Simulation summary

MoVS3Se [P3m1]
functional: HSE06+D3(BJ)
maximum spin magnetic moment on a single atom: 1.039 μB

BiFeB2O6 [R-3], on the lattice of YFeB2O6
functional: r2SCAN-L
maximum spin magnetic moment on a single atom: 4.042 μB

MnHfF6 [R-3], on the lattice of MnTiF6
functional: r2SCAN+rVV10
maximum spin magnetic moment on a single atom: 4.403 μB

VGaF3 [Pm-3m]
functional: TPSSh
maximum spin magnetic moment on a single atom: 2.650 μB

YMoO4 [C2/c]
functional: PBEsol
remark: doubtful: two programs disagree under PBEsol
maximum spin magnetic moment on a single atom: 0.500 μB

NiPtO3 [R-3]
functional: LDA
maximum spin magnetic moment on a single atom: 1.346 μB

K2RuClBr5 [I4mm]
functional: HSE06
maximum spin magnetic moment on a single atom: 1.540 μB

ZnVO3 [Cmcm]
functional: r2SCAN+D3(BJ)-ATM
maximum spin magnetic moment on a single atom: 0.793 μB

Sr2RuAlO6 [Fm-3m]
functional: HSE06
remark: not the ground state
maximum spin magnetic moment on a single atom: 1.782 μB

NiC2N2SeS [Cm], +3% uniaxial strain along [010], other dimensions held
functional: rVV10
maximum spin magnetic moment on a single atom: 1.306 μB
total energy per atom referenced to zero strain: 1.917 meV/atom
uniaxial stress (+ tensile, − compressive): 1.175 GPa

Mg2Sc2MoWO8 [C2/m], +0.75% uniaxial strain along [010]
functional: r²SCAN
remark: not the ground state
maximum spin magnetic moment on a single atom: 1.576 μB
total energy per atom referenced to zero strain: 0.439 meV/atom
uniaxial stress (+ tensile, − compressive): 1.629 GPa

NiO [R-3m]
functional: r²SCAN
maximum spin magnetic moment on a single atom: 1.592 μB
experiment: ordered moment = 2 μB (rhombohedral, for Ni, neutron diffraction)

WTi2S5Te [P3m1], on the lattice of WMo2S5Te
functional: HSEsol
maximum spin magnetic moment on a single atom: 0.525 μB

FeCo3Ga4 [P4/mmm]
functional: LDA
maximum spin magnetic moment on a single atom: 1.583 μB

MnFeSi8 [Cmmm]
functional: r²SCAN
remark: doubtful
maximum spin magnetic moment on a single atom: 1.404 μB

K2FeGeTe4 [I-42m], -1% uniaxial strain along [001]
functional: PBEsol+SOC
maximum spin magnetic moment on a single atom: 3.223 μB
magnitude of the largest atomic orbital magnetic moment: 0.095 μB

VReS3Se [P3m1], on the lattice of WReS3Se
functional: r2SCAN+D3(BJ)+SOC
maximum spin magnetic moment on a single atom: 0.873 μB
magnitude of the largest atomic orbital magnetic moment: 0.161 μB

BaMnSn [P4/nmm]
functional: HSE06
maximum spin magnetic moment on a single atom: 4.385 μB

hexagonal InFeO3 [P63/mmc], at 12 GPa
functional: HSE12s
remark: not the ground state
maximum spin magnetic moment on a single atom: 4.193 μB

NaErSe2 [R-3m]
functional: HSE06
maximum spin magnetic moment on a single atom: 3.004 μB

K2MnCl4Br2 [I4/mmm]
functional: PBEsol+U
maximum spin magnetic moment on a single atom: 3.514 μB

CoC2N2S2 [C2/m], at 1 GPa
functional: r2SCAN+rVV10
maximum spin magnetic moment on a single atom: 2.467 μB
experiment: CoC2N2S2 (C2/m) at ambient pressure: ordered moment = 3.018 μB (for Co, 1.5 K, powder neutron diffraction)

CrTiSi3C5 [P3m1], -0.5% biaxial strain in the (0001) plane
functional: LDA
maximum spin magnetic moment on a single atom: 1.770 μB
total energy per atom referenced to zero strain: 0.801 meV/atom
half-trace of the in-plane stress tensor (compression negative): -2.299 GPa

CdLa2VO6 [R-3]
functional: r²SCAN
maximum spin magnetic moment on a single atom: 0.831 μB